| Compound | Space group | System | Functional | Remark | Result | experiment |
|---|---|---|---|---|---|---|
| monoclinic Cu1 Sb3 Sn2 | Cc, monoclinic | Ga(Sn) defect (site 2 of 2), site fraction 1/12 | r2SCAN meta-GGA | - | substitution energy -0.39 eV | - |
| orthorhombic Ca2 Ga2 O5 | Ima2, orthorhombic | - | GW (G0W0@r2SCAN) | - | calculated widest gap near the Fermi level 4.344 eV; calculated gap between filled and empty levels 4.344 eV | - |
| triclinic La2 O4 Zn1 | P-1, triclinic | S(O) defect (site 4 of 4), site fraction 1/16 | DFT (PBEsol) | - | substitution energy 1.89 eV | - |
| RhCo3Ni2Al6 | Fmmm | Fe substituting for Ni, 1 in 4 | r2SCAN meta-GGA | doubtful | density of states within about 0.4 eV of the Fermi level 0.268 states/eV per atom; spin polarisation near the Fermi level 20.36 %; net spin moment of the cell 3.147 μB; largest spin moment on one atom 1.053 μB | - |
| tetragonal As1 Ca1 In1 | P4/nmm, tetragonal | - | OFR2 | doubtful: it includes the strain energy of another functional's geometry | formation energy -0.79 eV/atom | - |
| Mg2AgInSe4 | Cm | - | DFT (PBEsol) | - | volume 26.6 Å³/atom | - |
| tetragonal In1 O4 P1(100) surface | I-4, tetragonal | 7.8 Å thick layer | HSE06 hybrid DFT | - | calculated smallest direct gap 5.233 eV | - |
| tetragonal Co2 Sc3 Zn1(101) surface | P4/mmm, tetragonal | 11.8 Å thick layer | vdW-DF | doubtful: it includes the strain energy of another functional's geometry | surface energy 1.93 J/m2 | - |
| tetragonal B1 W2 | I4/mcm, tetragonal | - | DFT (PBEsol) | - | lattice constant a 5.538 Å; lattice constant c 4.748 Å | a = 5.564, c = 4.74 Å (tabulated value quoted from Samsonov et al.) |
| cubic Cu2 La1 Y1 | Fm-3m, cubic | Au(Cu) defect, site fraction 1/16 | TM | - | density of states within about 0.4 eV of the Fermi level 0.916 states/eV per atom | - |
| AlB2-type MnB2 | P6/mmm, hexagonal | - | r2SCAN meta-GGA | not the ground state | lattice constant a 2.988 Å; lattice constant c 3.077 Å | a = 3.009, c = 3.037 Å (hexagonal) |
| cubic Rh1 Sb1 V1(110) surface | F-43m, cubic | 6.4 Å thick layer | r2SCAN meta-GGA | - | work function 4.51 eV | - |
| trigonal Ag2 Al1 Y3(10-10) surface | P-3m1, trigonal | 17.5 Å thick layer | rev-vdW-DF2 | - | work function 3.30 eV | - |
| tetragonal B2 Rh5 Sc2 V1 | P4/mbm, tetragonal | Rh(V)⁰ defect, 40-atom supercell | DFT (PBEsol) | - | density of states within about 0.4 eV of the Fermi level 0.611 states/eV per atom; spin polarisation near the Fermi level 6.08 %; net spin moment of the cell 0.517 μB; largest spin moment on one atom 0.283 μB | - |
| trigonal Ba3 Bi2 Na3 Sb1 | P31m, trigonal | Rb(Ba) defect, site fraction 1/9 | DFT (PBEsol) | - | calculated widest gap near the Fermi level 0.659 eV; calculated gap between filled and empty levels 0.000 eV | - |
| Cl6 Cs2 Mn1 Tl1 | - | (110) thin film, ca. 8 Å thick, in the ordered crystal's own setting, outermost Cl sites occupied by F | HSE06 hybrid DFT | - | electron affinity 3.91 eV | - |